DFT results

chalcopyrite magnesium silicon arsenide (I4̄2d, No. 122) | r²SCAN | bulk modulus: 66 GPa
tetraarsenic triselenide (R3̄m, No. 166), at 4.5 gigapascals | rVV10 | volume: 22.1 Å³/atom
NiCu₂In (P4/mmm, No. 123) | r²SCAN | density: 9.352 g/cm³ | mean distance to the nearest neighbour: 2.620 Å | lattice constant a: 3.705 Å | lattice constant c: 3.889 Å | mean distance from the In site to its 12 nearest neighbours: 2.664 Å
Mg₂ScWS₃O₃ (P1, No. 1) | HSE06 | computed band gap: 0.00 eV
Mg₅SSeTe₃ (R3m, No. 160), +0.8% [0001] uniaxial strain | r²SCAN | static dielectric constant: 7.3
BaTaO3 (Pm-3m) | PBEsol | electron-phonon coupling constant λ: 0.216 | electrons' mean free path at 300 K: 17.19 nm
Lu₃HfPd₄ (Cm, No. 8), +1.6% [001] uniaxial strain | r²SCAN | volume: 20.2 Å³/atom
HfTi₃Zn₂ (P3̄m1, No. 164) | MACE-MPA-0 (machine-learned potential) (remark: without LO-TO splitting) | highest zone-center phonon: 214 cm-1
CsZnAs (P6₃/mmc, No. 194) | WC | electron effective mass: 0.04 m_e
NbW3Mo2C3 (P3m1) | LDA | density of states within about 0.2 eV of the Fermi level: 0.466 states/eV per atom
MgHgS₂ (R3m, No. 160) | N12 (remark: without LO-TO splitting) | highest zone-center phonon: 324 cm-1
WSi₂C₃ (Imm2, No. 44), +0.75% [001] uniaxial strain | r²SCAN | density of states within about 0.2 eV of the Fermi level: 0.368 states/eV per atom | energy relative to the unstrained cell: 0.519 meV/atom | uniaxial stress, positive in tension: 1.878 GPa
Sn₂Cd₂Se₃Te (Pm, No. 6) | PBEsol | mean distance from the Sn site to its 4 nearest neighbours: 2.828 Å
Sr₂InSbO₆ (C2/m, No. 12) | MS2 | computed band gap: 2.32 eV [observed: Sr2InSbO6 (P21/c): band gap = 4.2 eV (powder, diffuse reflectance)]
Ge₃S₂Se₄ (P3̄m1, No. 164) | rVV10 | density of states within about 0.2 eV of the Fermi level: 0.293 states/eV per atom | shear modulus (Hill average): 15.84 GPa | Young's modulus (Hill average): 41.70 GPa | elastic constant C11: 100.5 GPa | elastic constant C12: 45.47 GPa | elastic constant C13: 19.93 GPa
rock-salt MgSe (Fm-3m), +3% biaxial strain in the (110) plane | r²SCAN | volume: 21.3 Å³/atom
chalcopyrite InGaAs₂ | r²SCAN | volume: 25.5 Å³/atom
In₃GaPSb₃ (R3m, No. 160) | PET-MAD-S 1.6 (machine-learned potential) (remark: without LO-TO splitting) | highest zone-center phonon: 303 cm-1
MgB2C2 (Pnnm), at 5 GPa | r²SCAN | longest distance from Mg to its first shell of neighbours: 2.409 Å | change in volume: -3.699 %
BaSrMg₂ (P4/mmm, No. 123) | PET-OMAD-S (machine-learned potential) | shear modulus (Hill average): 10.44 GPa | Young's modulus (Hill average): 26.25 GPa | highest zone-centre vibration of the computed cell: 167.0 cm⁻¹ | energy of mixing from BaMg and SrMg in the Pmma structure: 6.576 meV/atom | Poisson's ratio (Hill average): 0.257 | longitudinal speed of sound in a polycrystal: 3.229 km/s
Ga₄PAs₂Sb (P4̄m2, No. 115) | GFN1-xTB (tight binding) | bulk modulus: 60 GPa
HgCd2ZnTe4 (I-4) | PBEsol | volume: 32.5 Å³/atom
W₂TiC₂Si (Cm, No. 8) | PBEsol | volume: 12.0 Å³/atom
Cu2Sc2SeSTe2 (C2), on the lattice of Cu2Ga2SeSTe2 | HSE06 | computed band gap: 1.34 eV
Ti3Ge (Cmcm) | r²SCAN+rVV10 | formation energy: -0.49 eV/atom
LuPd2Ge2 (I4/mmm) | OFR2 (remark: doubtful: it includes the strain energy of another functional's geometry) | formation energy: -0.71 eV/atom
Ga₆As₅Sb (Pmm2, No. 25) | B3PW91 | computed smallest direct gap: 1.265 eV
ilmenite-type zinc tin trioxide (R3̄, No. 148), (0001) biaxial strain, ε = -3% | SevenNet-l3i5 (machine-learned potential) | volume: 11.5 Å³/atom
MgYGaO4 (Imma) | HISS | computed smallest direct gap: 5.348 eV
Rb2LaScS4 (P2/m) | PBEsol (remark: doubtful) | electron effective mass: 0.67 m_e
rhombohedral trinickel carbide, +2% [112̄0] uniaxial strain | PBEsol (remark: without LO-TO splitting) | highest zone-center phonon: 707 cm-1
BaZnOSe (P3m1, No. 156) | r²SCAN | electron effective mass: 0.21 m_e